Hf1 O16 Si4 Sn2 W1 [P-4m2] by DFT (PBEsol) -> density ρ 6.229 g cm⁻³, mean nearest-neighbour (NN) spacing 1.714 angstrom, unit-cell edge length a 6.562 angstrom, c lattice constant 5.993 angstrom, average distance between Hf and its 8 nearest neighbours 2.168 angstrom, average distance between W and its 8 nearest neighbours 2.117 angstrom
Ge1 N4 Si2 [Pm], S_{N} (site 5 of 8), 1 in every 16 substituted by DFT (PBE) -> M_tot per cell 1 μB, maximum atom-resolved spin moment 0.207 μB
Se4 Sn1 V1 [C2/m], freestanding sheet, 1 monolayer by DFT (PBEsol) -> electronic density of states near the Fermi level (within about 0.2 eV) 0.509 states/eV per atom, maximum atom-resolved spin moment 0.971 μB
Y2 Zn17 [R-3m] by DFT (PBEsol) -> atomic volume 15.2 Å³/atom [expt.: volume 16.07 Å³/atom (diffraction)]
Co3 Fe2 Ni3 [Pmmm] by DFT (PBEsol) -> electronic density of states near the Fermi level (within about 0.4 eV) 0.905 states/eV per atom, spin polarisation in the vicinity of the Fermi level -50.69 %, maximum atom-resolved spin moment 2.734 μB
Pt3 S1 Se5 [P31m], freestanding sheet, 3 monolayers by DFT-LDA (remark: doubtful: the gap is so narrow that the bands may be crossed or inverted) -> theoretical minimum direct energy gap 0.035 eV
Al1 B1 In2 P4 [Cm] by DFT (PBE) -> theoretical energy band gap 0.24 eV
willemite-II trisilicon tetranitride, In_{Si}, 1 in every 12 substituted by rSCAN -> M_tot per cell 1 μB, maximum atom-resolved spin moment 0.090 μB
Al1 Ga1 In2 N4 [Pm] by GFN1-xTB (tight binding) -> Voigt–Reuss–Hill shear modulus 36.57 GPa, E_Hill 96.17 GPa, energy of mixing ΔE_mix (reference states: Ga3AlN4 and In3AlN4, both in space group Pm) -60.10 meV/atom, Poisson's ratio (Voigt–Reuss–Hill average) 0.315, Vickers hardness predicted by an empirical model 5.522 GPa, polycrystalline longitudinal sound velocity 5.007 km s⁻¹
P1 Pd3 [Pnma] by DFT (PBEsol) -> atomic volume 14.3 Å³/atom [expt.: volume 14.35 Å³/atom (diffraction)]
Cd1 Hg1 S4 Zn2 [P3m1], (11-20) slab, slab thickness = 3.9 Å by HSE06@PBE -> electron affinity (EA) 3.41 eV
Hf2 N5 Zr3 [C2/m], H_{i} (q = 0), supercell size: 30 atoms, reference: pure elements by DFT (PBE) (remark: doubtful: it includes the strain energy of another functional's geometry) -> E_form 1.38 eV